C6H6O4 (P21): calculated and measured properties

Volume: calculated: HSE06+D3 9.494 Å³/atom; r2SCAN+D3(BJ) 9.143 Å³/atom; r2SCAN+D3(BJ)-ATM 9.272 Å³/atom; rVV10 9.161 Å³/atom; SevenNet-0+D3(BJ) (machine-learned potential) 9.533 Å³/atom | lab: 9.73 Å³/atom (173 K, diffraction)